DFT results

crystal; space group; case; functional; remark; result; experiment
cubic MoCaPb₂O₆; Fm3̄m, #225; on the lattice of Ba2CaMoO6; DFT-PBEsol; without LO-TO splitting; highest zone-center phonon frequency 804 cm-1; -
Hg2PbS2Se; I-4m2; -; DFT-PBE; without LO-TO splitting; highest zone-center phonon frequency 233 cm-1; -
tetragonal Al₂GaYN₄; P4̄2m, #111; -; DFT-PBE; without LO-TO splitting; highest zone-center phonon frequency 687 cm-1; -
hexagonal Ge₃Hf₃N₈; P6̄, #174; +1% biaxial strain in the (0001) plane; DFT-PBEsol; -; "energy relative to the unstrained cell 2.199 meV/atom; mean in-plane stress, positive in tension 2.629 GPa"; -
ScAlN2; R-3m; +3% uniaxial strain along [11-20], other dimensions held; DFT-r2SCAN; -; "mean distance to the nearest neighbour 2.110 Å; shortest distance from N to its first shell of neighbours 2.077 Å; longest distance from N to its first shell of neighbours 2.224 Å"; -
orthorhombic CoRb₂Si₂O₆; C222₁, #20; -; DFT-r2SCAN; -; theoretical gap between filled and empty bands at the mesh's k-points, which can be wider than the band gap (0 if under 0.1 eV) 2.16 eV; -
monoclinic In₄Y₃N₇; C2/m, #12; -; DFT-r2SCAN; -; "density 7.230 g/cm³; mean distance to the nearest neighbour 2.355 Å; lattice constant a 14.82 Å; lattice constant b 3.390 Å; lattice constant c 8.156 Å; β of the conventional cell 112.5 °"; -
monoclinic MnSr₂O₃; C2/c, #15; -; PBE+U; -; volume 16.2 Å³/atom; -
cubic lead(II) fluoride; Fm3̄m, #225; +1.2% biaxial strain in the (001) plane; vdW-DF; -; theoretical band gap 4.41 eV; unstrained PbF2 (CaF2 type, Fm-3m): band gap 5.0 eV (approximate)
Hf3AlN; Cmcm; +0.75% biaxial strain in the (001) plane; DFT-PBE; -; "lattice constant a 3.343 Å; lattice constant b 11.47 Å; lattice constant c 8.842 Å; density 11.29 g/cm³; mean distance to the nearest neighbour 2.378 Å; shortest distance from N to its first shell of neighbours 2.252 Å"; unstrained Hf3AlN (phase not stated): density 11.2 g/cm³ (ceramic)
Au3In2Sb; C2/m; -; DFT-PBEsol; -; mean distance from the Sb site to its 8 nearest neighbours 2.942 Å; -
tetragonal Ti₂CaSrO₆; I4̄2m, #121; -0.8% biaxial strain in the (001) plane; DFT-PBEsol; doubtful; mean electron effective mass 0.84 m_e; -
V2MoS6; P42/mnm; at 15 GPa; DFT-r2SCAN; -; change in volume -9.793 %; -
rhombohedral LuYO₃; R3̄c, #167; -; DFT-PBE; -; mean electron effective mass 0.46 m_e; -
RuCo2Ni2Si10; R3m; +3.6% biaxial strain in the (0001) plane, other dimensions held; DFT-PBEsol; -; "mean distance to the nearest neighbour 2.351 Å; shortest distance from Co to its first shell of neighbours 2.276 Å; longest distance from Co to its first shell of neighbours 2.391 Å"; -
tin monoselenide; -; freestanding sheet; WC; -; electron affinity 3.58 eV; -
monoclinic ordered Ga₀.₅Al₀.₅N; Cm, #8; +2% biaxial strain in the (010) plane, other dimensions held; DFT-PBE; -; "hole mass (harmonic mean over directions) 0.578 m_e; energy relative to the unstrained cell 11.66 meV/atom; mean in-plane stress, positive in tension 8.187 GPa"; -
B1 strontium selenide; -; +2% biaxial strain in the (001) plane; DFT-PBEsol; without LO-TO splitting; highest zone-center phonon frequency 146 cm-1; unstrained SrSe (Fm-3m): zone-centre TO phonon 141 cm⁻¹
Nd2FeO4; I4/mmm; -; SevenNet-0 (machine-learned potential); without LO-TO splitting; highest zone-center phonon frequency 475 cm-1; -
Ge3Si3N8; C2; +2.4% biaxial strain in the (010) plane; DFT-PBE; -; theoretical band gap 2.46 eV; -
monoclinic TiZr₅N₆; C2/m, #12; +1.5% uniaxial strain along [001]; PET-OMat-S (machine-learned potential); -; volume 11.9 Å³/atom; -
trigonal VTiS₃Se; P3m1, #156; -; DFT-HSE06; -; net magnetic moment 0.17 μB/atom; -
cubic TiCoLu₂O₆; Fm3̄m, #225; -; LDA (VWN); -; net magnetic moment 0.08 μB/atom; -
trigonal Ga₂Sn₂O₅; P3̄m1, #164; -; vdW-DF-cx; doubtful; density of states within about 0.2 eV of the Fermi level 0.147 states/eV per atom; -
monoclinic Mo₅Ti₃CN₇; Cm, #8; -; DFT-PBE; -; volume 10.0 Å³/atom; -
NaCl-type thallium(I) iodide; -; -; DFT (LDA); -; "shear modulus (Hill average) 8.88 GPa; Young's modulus (Hill average) 23.58 GPa; energy relative to the Cmcm structure 18.36 meV/atom; Poisson's ratio (Hill average) 0.328"; -
trigonal PbSn₂SeTe₂; P3m1, #156; -; DFT-PBE; -; formation energy -0.40 eV/atom; -
tetragonal LaOBiS₂; -; -; DFT (LDA); -; theoretical smallest direct gap 0.814 eV; band gap 1.1 eV (layered BiS2-type, ceramic, 300 K, ultraviolet photoemission)
cubic W₂CsC₆; Fd3̄m, #227; -; DFT-PBE; -; formation energy 1.60 eV/atom; -
CuScSSe; Pmm2; -; DFT-PBEsol; -; mean electron effective mass 0.96 m_e; -
orthorhombic AlGa₂In₂Sb₅; Imm2, #44; -3% biaxial strain in the (001) plane; DFT-PBE; doubtful; energy relative to the unstrained cell 13.22 meV/atom; -
rhombohedral Nb₂LiKO₆; R32, #155; -; DFT-PBE; -; hole mass (harmonic mean over directions) 2.123 m_e; -